First-principles data

| crystal | symmetry | functional | result | experimental value |
|---|---|---|---|---|
| Li₆CaCu | P4/mmm | r²SCAN | mean atomic volume 21 Å3/atom | - |
| rhombohedral perovskite lanthanum aluminium oxide | - | r²SCAN | net magnetic moment μ 0.0 Bohr magnetons per atom | - |
| lutetium oxide bromide | P4/nmm | r²SCAN | high-frequency dielectric constant ε_∞ 4.02 | - |
| RaPdHg | P6₃/mmc | r²SCAN | crystallographic density D_x 9.59 g/cc; formation energy with respect to competing phases -38 meV/atom; E_coh per atom 2.57 eV atom⁻¹; DOS at E_F 0.32 per eV per atom | - |
| rubidium iodate | R3m | DD-r2SCANH with spin-orbit coupling | offset of the lowest direct gap above the band gap computed with DD-r²SCANH 0.00 eV | - |
| LiLaTa₂O₇ | I4̄m2 | r²SCAN | maximum thickness-mode coupling k_t² for longitudinal bulk acoustic waves 0.1 %; maximum longitudinal piezoelectric strain coefficient 2.0 pC/N; piezoelectric coefficient e_33 along the direction of its maximum 0.17 C/m²; largest transverse piezoelectric stress coefficient e31,f of a film clamped in plane 0.21 C/m²; piezoelectric voltage coefficient g_33 along the direction of its maximum 6.9 mV m/N; (e31,f²/ε)_max 0.2 GPa | - |
| Sc3Ti2N5 | R-3m | r2SCAN, from the optical spectrum | free-carrier plasma frequency ω_p 4.68 eV | - |
| barium tin tetrafluoride | P4/nmm | rev-vdW-DF2 | mean atomic volume 17 Å3/atom | - |
| potassium tetrafluoroargentate | I4/mcm | G0W0 with spin-orbit coupling | computed band gap E_g 5.7 eV | - |
| potassium difluorodioxoiodate | Pca2₁ | r2SCAN+rVV10 | enthalpy of formation -1.6 eV atom⁻¹ | formation enthalpy -876.5 kJ/mol (298 K, solution calorimetry) |
| K₂Sr₂N | R3̄m | r2SCAN+rVV10 | enthalpy of formation -0.3 eV atom⁻¹ | - |
| lead indium tantalate | R3 | HSE06 | mean atomic volume 14 Å3/atom | - |
| NbCl4 | C2/m | r2SCAN+rVV10 | lowest optic-mode frequency ω_opt,min 51 cm-1; ω_max(Γ) with LO–TO splitting 444 cm-1 | - |
| ScIrH | Pmma | PBEsol | ρ_max/ρ_min over crystal directions 2.18; phonon-limited resistivity along the most conductive direction at room temperature 7.78 μΩ-cm; electrical resistivity of a square nanowire 8 nm wide at room temperature 16.8 μΩ-cm | - |
| HfGeTe | P4/nmm | r2SCAN+D4 | net magnetic moment μ 0.0 Bohr magnetons per atom | - |
| BaHgS₂ | Pmc2₁ | r2SCAN, static, by perturbation theory | powder d_eff in the static limit 11.62 pm/V; largest zero-frequency second-harmonic coefficient d for co-polarized fields 18.80 pm/V | - |
| GaHf₂AsTe₂ | P4̄m2 | r2SCAN+rVV10 | crystallographic density D_x 9.89 g/cc; formation energy with respect to competing phases 64 meV/atom; E_coh per atom 4.92 eV atom⁻¹; DOS at E_F 0.11 per eV per atom | - |
| Rb₂LiScCl₆ | Fm3̄m | DD-r2SCANH with spin-orbit coupling | computed band gap E_g 7.3 eV | - |
| Li₄CuBeSi₂ | P6̄m2 | anisotropic Eliashberg theory in r2SCAN | superconducting transition temperature from anisotropic Eliashberg theory with the r2SCAN functional 1.2 K | - |
| dithallium oxide | R3̄m | r2SCAN+rVV10 | static dielectric constant κ 27 | - |
| BaLuS2Cl | Cmcm | a learned potential, on a structure that the potential relaxed and DFT didn't | equilibrium volume V_0 from ML force field relaxation only (no DFT relaxation) 25.70 Å3/atom; MLIP formation energy (MLIP-relaxed structure, no DFT relaxation) -2.511 eV atom⁻¹; ML-potential decomposition energy (negative if stable, structure relaxed by the potential and not by DFT) 126 meV/atom | - |
| SrCaSn | Pnma | HSE06 | enthalpy of formation -0.7 eV atom⁻¹ | - |
| ReAlSi | Imm2 | r²SCAN | mean atomic volume 13 Å3/atom | - |
| alpha-ferric fluoride | - | r2SCAN+U | largest atom-resolved magnetic moment 4.08 μ_B; magnetization 0.00 T; lowest energy among non-FM spin configurations, referenced to FM -135 meV per magnetic atom | ordered moment 4.45 μB (rhombohedral, for Fe, neutron diffraction), saturation magnetisation 0.004 T (300 K, weak ferromagnetic moment) |